Computed values

r2SCAN+U predicts that triclinic Na8Cu4Ti3SnO16 in P-1, No. 2 (remark: without LO-TO splitting) has a highest Γ-point phonon frequency of 655 cm⁻¹. HSE06 predicts that tetragonal HgAsP in P4_12_12, No. 92 has a formation enthalpy of 0.01 eV/atom. r2SCAN gives monoclinic Sc5NbN6 in C2/m, No. 12 a shear modulus μ of 178 GPa and an elastic modulus (E) of 426 GPa. r2SCAN gives Pd5SbTe4 in R-3m a theoretical density of 8.99 g cm⁻³, a ΔE vs. competing phases of 70 meV/atom, a cohesive energy Ec of 3.53 eV/atom and a density of states at the Fermi energy of 0.59 per eV per atom. r2SCAN+rVV10 gives orthorhombic Sr3Bi2O(130) surface in Cmcm, No. 63 an E_surf of 0.60 J m⁻². When Lu2WO6 (P2/c) is measured, the volume is 11.96 Å³/atom (300 K, diffraction). r2SCANh gives monoclinic Lu2WO6 in P2/c, No. 13 a volume of 11.9 Å^3/atom. r2SCAN+rVV10 gives hexagonal Ga2S in P6_3/mmc, No. 194 a volume of 18.4 Å^3/atom. r2SCAN gives LiVF6 in R-3 a formation enthalpy of -3.05 eV/atom.